Calculated properties

Experiment gives unstrained In (I4/mmm) a volume of 26.02 Å³/atom (diffraction). At the PET-OMAD-S (machine-learned potential) level, In (I4/mmm) (+3% uniaxial strain along [100]) shows a volume of 25.7 Å³/atom.
According to PBEsol, Na2MgZnAs2 (P-4m2) has a bulk modulus of 39 GPa.